First-principles data

Crystal	Symmetry	lab value	Method	Atomic volume [Å³/atom]
cubic HgTe	F-43m, #216	volume 34.01 Å³/atom (diffraction)	r²SCAN	35.5